Formula	Symmetry	System	Functional	Remark	Magnetic moment [μB per atom]	measured
monoclinic Ba₃CoO₆	C2/m	at the lattice parameters of Ba₃IrO₆	optB86b-vdW	-	0.3	-
cubic MnCu₄In	F4̄3m	uniaxially strained by +3% along [110], zero transverse strain	r²SCAN+rVV10	-	0.7	-
orthorhombic PtNO₂F₆	Cmmm	at a pressure of 3 GPa	rVV10	-	0.1	-
Cs2NaFeCl6 double perovskite	Fm-3m	+2.25% shear strain between [001] and [110]	r²SCAN	-	0.5	-
rhombohedral VTe₂	R3m	-	mBEEF	-	0.3	-
Cd2MnS3	P63mc	+3% biaxial strain in the (11-20) plane	HLE17	not the ground state	0.8	-
MgNiO2	Pmmm	-3% uniaxial strain along [001]	DD-RSH-CAM	-	0.0	-
tetragonal Fe₆SnGe	P4/mmm	at the lattice parameters of Fe₆AlGe	r²SCAN	-	1.9	-
triclinic VCr₃Se₅S	P1	-	GGA-PBEsol	-	1.0	-
alpha-Sr2VO4	I4/mmm	+2.4% biaxial strain in the (100) plane, other dimensions held	r²SCAN	-	0.1	-
cubic MnZn₁₂	Im3̄	at the lattice parameters of MnAl₁₂	r²SCAN	-	0.3	-
rhombohedral MgLa₂VO₆	R3̄	-	r²SCAN	-	0.1	-
orthorhombic Ca₂VO₃	Immm	uniaxial [010] strain of -1.6%	r²SCAN	-	0.0	-
Co3N	P6322	-	r²SCAN	-	0.9	-
trigonal HfV₂SSe₅	P3m1	-	PBEsol+SOC	-	0.2	-
CoAu2In2	P3m1	-	HSE	-	0.4	-
cubic Fe₃PdC	Pm3̄m	-	r²SCAN	-	1.8	-
paramontroseite VO₂	-	-1.2% (010) biaxial strain	r²SCAN	-	0.3	-
ilmenite-type NaMnCl₃	-	+3% (112̄0) biaxial strain, out-of-plane dimension fixed	HSE	-	1.0	-
tetragonal PtMn	P4/mmm	uniaxial [001] strain of -1.6%	LDA (VWN)	-	0.0	-
orthorhombic CoPt	Pmma	-	DFT-LDA	not the ground state	0.0	CoPt (CuAu type, P4/mmm): saturation moment per atom = 1 μB (0 K, ordered state)
orthorhombic CrNb₂CN₂	Immm	+1.5% (010) biaxial strain	GGA-PBEsol	-	0.0	-
orthorhombic MnNiO₂	Cmmm	-	MN15-L	doubtful	1.6	-
hexagonal CoMoN₂	P6₃mc	-	MS1	-	0.6	-
Heusler Co₂FeSi	-	uniaxially strained by -3.6% along [001], zero transverse strain	GGA-PBEsol	-	1.3	unstrained Co2FeSi (Fm-3m): saturation moment per atom = 1.45 μB (polycrystal, 4.2 K, SQUID magnetometry)
hexagonal RbVBr₃	P6₃/mmc	-	WC	not the ground state	0.6	-
monoclinic RuBr₃	C2/m	-	r²SCAN+SOC	-	0.2	-
rhombohedral Ba₃NiO₄	R3̄c	uniaxial [112̄0] strain of -1.2%	HSEsol	-	0.2	-
In2MnZnF6	Fm-3m	+2% biaxial strain in the (110) plane, other dimensions held	HSE	-	0.5	-
beta-TiBr₃	-	at a pressure of 3 GPa	rVV10	doubtful: the k-mesh, or the interpolation on it, may be too coarse	0.0	-
Zr3CoNi2Zn3	P-62m	-	HSE	-	0.1	-
orthorhombic Co₄AlIn₂Ge	Pmmm	+3% (001) biaxial strain	GGA-PBEsol	-	0.2	-